NaVWCl₆ (P312, No. 149)
functional: r2SCAN+U
volume per atom: 24.0 Å3/atom

ReGaSi (P4/mmm, No. 123)
functional: r2SCAN meta-GGA
enthalpy of formation: -0.22 eV atom⁻¹

zircon-type cerium(IV) silicate
functional: DFT (PBE)
enthalpy of formation: -3.08 eV atom⁻¹
experimental value: formation enthalpy = -1972 kJ/mol (powder, 298 K, oxide melt solution calorimetry)

KCr₂F₆ (I4̄m2, No. 119)
functional: r2SCAN+U
site magnetic moment (max.): 3.10 μ_B
magnetic polarization J: 0.00 T
energy by which FM order is favored over the best competing order: -12.8 meV per magnetic atom

NaRhTe₂ (R3̄m, No. 166)
functional: r2SCAN meta-GGA
enthalpy of formation: -0.67 eV atom⁻¹

Mo₃Te₃S (R3̄, No. 148)
functional: r2SCAN+D4
enthalpy of formation: -0.40 eV atom⁻¹

Cs₃Zn₂W₂Cl₁₃ (Cm, No. 8)
functional: r2SCAN+U+rVV10
mass density: 4.11 g/cm3

OsSbTe (P2₁/c, No. 14)
functional: HSE06 with spin-orbit coupling
minimum direct gap minus fundamental gap from HSE06 with spin-orbit coupling: 0.29 eV
Eg(HSE06) − Eg(HSE06+SOC): 0.09 eV

AgMnTe₂ (I4̄2d, No. 122)
functional: DFT (PBE)
enthalpy of formation: -0.06 eV atom⁻¹

BaMnCoAs₂ (P4/mmm, No. 123)
functional: r2SCAN meta-GGA
volume per atom: 21.4 Å3/atom

magnesium hydroxyfluoride (Pnma, No. 62)
functional: r2SCAN meta-GGA
mass density: 2.79 g/cm3
decomposition energy (negative if stable): -5 meV atom⁻¹
crystal binding energy relative to isolated atoms: 4.56 eV atom⁻¹
experimental value: Mg(OH)F (phase not stated): density = 2.743 g/cm³ (X-ray density, X-ray cell volume)

LiBe2O2F (Cmc21)
functional: HSE06 hybrid DFT
calculated Eg (direct): 8.50 eV
mass density: 2.67 g/cm3
decomposition energy (negative if stable): 89 meV atom⁻¹

K3Ni4Cr2F18 (C2)
functional: r2SCAN+U+rVV10
enthalpy of formation: -2.64 eV atom⁻¹

monoclinic ferric phosphate
functional: r2SCAN+U
volume per atom: 13.9 Å3/atom
experimental value: volume = 13.69 Å³/atom (295 K, diffraction)

SrAg₂ZrSe₄ (I222, No. 23)
functional: HSEsol
calculated Eg (direct): 1.23 eV
mass density: 5.63 g/cm3
decomposition energy (negative if stable): 129 meV atom⁻¹

(H3O)Cl5 (Cm)
functional: r2SCAN+D4
calculated band gap: 2.35 eV

RbVN₂ (I4̄2d, No. 122)
functional: r2SCAN meta-GGA
net magnetization: 0.00 μ_B/atom

CsCuCl₂ (Immm, No. 71), NM calculation
functional: r2SCAN meta-GGA
mass density: 3.78 g/cm3
crystal binding energy relative to isolated atoms: 3.24 eV atom⁻¹

Ca₄FeO₅ (R3̄m, No. 166)
functional: r2SCAN+U+rVV10
mass density: 3.84 g/cm3
decomposition energy (negative if stable): 22 meV atom⁻¹

antimony telluroiodide (P3m1, No. 156)
functional: derived from diffusion Monte Carlo on cohesion (with LDA's fixed nodes, against r2SCAN+rVV10)
downward DMC correction to the cohesive energy: 0.20 eV atom⁻¹

MnTl₂SnPo₄ (I4̄2m, No. 121)
functional: r2SCAN+rVV10
calculated Eg (direct): 0.39 eV

Ti₃SnV₂S₄ (P6̄m2, No. 187), NM calculation
functional: DFT (PBE)
mass density: 5.36 g/cm3
crystal binding energy relative to isolated atoms: 5.23 eV atom⁻¹
DOS at the Fermi level: 0.94 per eV per atom

dicobalt arsenide (Amm2, No. 38)
functional: r2SCAN meta-GGA
mass density: 8.81 g/cm3
decomposition energy (negative if stable): 136 meV atom⁻¹
crystal binding energy relative to isolated atoms: 4.11 eV atom⁻¹
DOS at the Fermi level: 0.60 per eV per atom
experimental value: Co2As (phase not stated): density = 8.28 g/cm³

Cs₂NaCrCl₆ (Fm3̄m, No. 225), u: 7.0, double counting: following, kelvin: 600
functional: PBEsol+DMFT at 600 K with U = 7 eV
magnetic-ion contribution to the states at the poorer edge of the DMFT gap (0 if there is no gap or a wide band sets it): 68 %

nickel chromite (Imma, No. 74)
functional: r2SCAN+U
mass density: 5.22 g/cm3
decomposition energy (negative if stable): 22 meV atom⁻¹
experimental value: NiCr2O4 (spinel, Fd-3m): density = 5.27 g/cm³

Li₃Lu₅O₉ (Pc, No. 7)
functional: HSE06 hybrid DFT
net magnetization: 0.00 μ_B/atom

monazite-type CaSeO4 (P21/c)
functional: r2SCAN meta-GGA
enthalpy of formation: -1.81 eV atom⁻¹
experimental value: CaSeO4 (phase not stated): formation enthalpy = -265.25 kcal/mol (298 K)

hcp zirconium
functional: DFT (PBE)
volume per atom: 23.4 Å3/atom
experimental value: volume = 23.28 Å³/atom (diffraction)

Be₃GaAsTe₃ (R3m, No. 160)
functional: HSE06 hybrid DFT
calculated band gap: 2.09 eV

HfMoO₅ (P2₁/c, No. 14)
functional: r2SCAN meta-GGA
net magnetization: 0.00 μ_B/atom

SrSe₁₁O₂₃ (Pc, No. 7)
functional: r2SCAN+rVV10
net magnetization: 0.00 μ_B/atom

Ag2BaZrS4 (I-42m)
functional: r2SCAN+rVV10
net magnetization: 0.00 μ_B/atom